DFT results

With r²SCAN+rVV10, we obtain for Pd3Tl2Bi [P6/mmm] an E_form of -0.18 eV atom⁻¹.
Calculations on L12 YAl3 with r²SCAN yield an E_form of -0.43 eV atom⁻¹. In experiments on YAl3 (P63/mmc), the formation enthalpy is -186 kJ/mol, or -0.481 eV per atom (give or take 0.019, at 298 K, by high-temperature Calvet calorimetry).
With r²SCAN, we obtain for Th2RuN3 [Immm] an E_form of -1.43 eV atom⁻¹.
Calculations on Hg(NH2)F [Pmma] with HSE06+D3 yield an E_form of -0.68 eV atom⁻¹.
Calculations on As3P [R3m] with r²SCAN yield an E_form of 0.05 eV atom⁻¹.
With r²SCAN+rVV10, we obtain for InMo3Te3 [P63/m] an E_form of -0.28 eV atom⁻¹.
With r²SCAN, we obtain for cubic perovskite CsPbF3 an E_form of -2.70 eV atom⁻¹.
Calculations on Y2TcRu2Al [C2/m] with GGA-PBEsol yield an E_form of -0.38 eV atom⁻¹.
With r²SCAN+rVV10, we obtain for Na3NbSe4 [Pmn21] an E_form of -1.11 eV atom⁻¹.
Calculations on Ba2Mg2WSb2O12 [P312] with r²SCAN yield an E_form of -2.44 eV atom⁻¹.
With r²SCAN+rVV10, we obtain for CuS [R-3m] an E_form of -0.09 eV atom⁻¹. Experimentally, CuS (hexagonal, P63/mmc) has a formation enthalpy of -53 kJ/mol, or -0.275 eV/atom.
With r²SCAN+rVV10, we obtain for PbZrS3 [Pnma] an E_form of -1.36 eV atom⁻¹.
With r²SCAN, we obtain for SnNb2O6 [R3] an E_form of -2.56 eV atom⁻¹.
With HSE, we obtain for KMoO3F [P21/m] an E_form of -2.25 eV atom⁻¹.
Calculations on SrBrO2(ClO2) [Cm] with r²SCAN yield an E_form of -0.81 eV atom⁻¹.
Calculations on SrZnSiSe4 [I222] with r²SCAN+rVV10 yield an E_form of -1.15 eV atom⁻¹.
Calculations on cubic sodium tungsten bronze Na3W4O12 [Im-3] with r²SCAN yield an E_form of -2.33 eV atom⁻¹.
Calculations on L12 ScGa3 [Pm-3m] with r²SCAN yield an E_form of -0.51 eV atom⁻¹.
Calculations on FrAl3O5 [C2/c] with r²SCAN yield an E_form of -2.99 eV atom⁻¹.
Calculations on KThSe4 [Cmmm] with r²SCAN+rVV10 yield an E_form of -1.37 eV atom⁻¹.
Calculations on VSbO4 [I41/amd] with r²SCAN+rVV10 yield an E_form of -2.02 eV atom⁻¹.
With r²SCAN+rVV10, we obtain for anti-CdCl2-type Cs2O an E_form of -1.20 eV atom⁻¹. Experiment gives Cs2O (R-3m) a formation enthalpy of -346 kJ/mol, or -1.2 eV/atom (anti-CdCl2 type).
With r²SCAN, we obtain for LiRh2P2 [I4/mmm] an E_form of -0.81 eV atom⁻¹.
Calculations on Li2MgF4 [Fd-3m] with r²SCAN yield an E_form of -3.38 eV atom⁻¹.